DFT results

| Formula | Space group | Case | Functional | Calculated band gap [eV] | observed |
|---|---|---|---|---|---|
| GaAl2N3 | C2/m | - | DFT-HSE06 | 4.3 | GaAl2N3 (alloy, P63mc): band gap = 4.87 eV (film, optical transmittance and reflectance) |
| Sr<sub>2</sub>PtH<sub>6</sub> | Cmce | (110)-oriented surface, film 7.7 angstroms in thickness | DFT-HSE06 | 3.0 | - |
| Ag (silver) | - | (311)-oriented surface, film 12.2 angstroms in thickness | HISS | 0.0 | bulk Ag (Fm-3m): band gap = 0 eV (a metal, no gap) |
| Nb<sub>2</sub>PtAl<sub>3</sub> | P6<sub>3</sub>/mmc | (10-10)-oriented surface, film 13.5 angstroms in thickness | DFT-HSE06 | 0.0 | - |
| NaAlPo<sub>2</sub> | I4/mcm | - | DFT-HSE06 | 1.3 | - |
| Li<sub>3</sub>AgO<sub>4</sub> | Pmmm | - | DFT-HSE06 | 0.0 | - |
| V8Ru | I4/mmm | (101) surface, 5.6 Å film | HISS | 0.0 | - |
| SrLaGa<sub>2</sub> | P2<sub>1</sub>/m | (010)-oriented surface, film 6.5 angstroms in thickness | DFT-HSE06 | 0.0 | - |
| RhAg<sub>2</sub>Zn<sub>3</sub> | P4/mmm | - | DFT-PBEsol | 0.0 | - |
| S1 Sc3 Se1 Te1 | No. 15 | - | DFT-HSE06 | 0.0 | - |
| Ti5Se4 | I4/m | (001) surface, 6.9 Å film | HSEsol | 0.0 | - |
| Pd<sub>3</sub>In | P6<sub>3</sub>/mmc | - | HSE12 | 0.0 | - |
| Ba<sub>4</sub>CaMg<sub>3</sub>Ge<sub>4</sub> | Pm | - | DFT-HSE06 | 0.4 | - |
| BaRh2In | R-3m | (10-10) surface, 5.3 Å film | DFT-HSE06 | 0.0 | - |
| HfNiSb | Pmma | - | HSE06+D3(BJ) | 0.0 | - |
| CsKSnF6 | P3m1 | - | r2SCANh | 7.4 | - |
| Sc<sub>2</sub>Te | C2/m | - | DFT-HSE06 | 0.0 | - |
| Al<sub>3</sub>BN<sub>2</sub>P<sub>2</sub> | P3m1 | (11-20)-oriented surface, film 8.2 angstroms in thickness | vdW-DF-cx | 1.1 | - |
| ScS (scandium monosulfide) | P6<sub>3</sub>/mmc | (11-20)-oriented surface, film 9.0 angstroms in thickness | DFT-HSE06 | 0.0 | bulk ScS (Fm-3m): band gap = 0 eV (a metal, no gap) |
| CrB-type YGe | Cmcm | (110) surface, 7.9 Å film | HSE12s+SOC | 0.0 | bulk YGe (Cmcm): band gap = 0 eV (metallic, no gap) |
| Hf3Si2 | P4/mbm | - | DFT-HSE06 | 0.0 | - |
| KAg3ZrSe3S | R3m | - | GW (G₀W₀@HSE06) | 2.5 | - |
| ScMoO2 | R-3m | - | DFT-HSE06 | 0.0 | - |
| BaVAsO<sub>6</sub> | P312 | (11-20)-oriented surface, film 5.0 angstroms in thickness | DFT-HSE06 | 4.8 | - |
| ZnWO4 | - | (001) film, about 8 Å thick ({101} on the underlying tetragonal axes), with Se for the outermost O | HSE12 | 0.9 | - |
| Hf<sub>3</sub>RuPd<sub>2</sub> | - | (110) film, thickness ~9 Å, Rh replacing the outermost Pd atoms | DFT-PBEsol | 0.0 | - |
| MgNbRuAl | F-43m | (110) surface, 4.4 Å film | DFT-PBEsol | 0.0 | - |
| MgSc<sub>5</sub>Se<sub>6</sub> | C2/m | (010)-oriented surface, film 5.7 angstroms in thickness | GAM | 0.0 | - |
| AgAuS<sub>2</sub> | C2/m | (010)-oriented surface, film 5.4 angstroms in thickness | MVS | 0.0 | - |
| Li<sub>4</sub>BaAs<sub>2</sub> | R-3m | (11-20)-oriented surface, film 11.1 angstroms in thickness | HISS | 1.7 | - |
| Ag<sub>7</sub>Al<sub>3</sub> | Pmm2 | (110)-oriented surface, film 9.4 angstroms in thickness | DFT-HSE06 | 0.0 | - |
| Cs3TaO4 | I-42m | (100) surface, 9.2 Å film | DFT-HSE06 | 3.5 | - |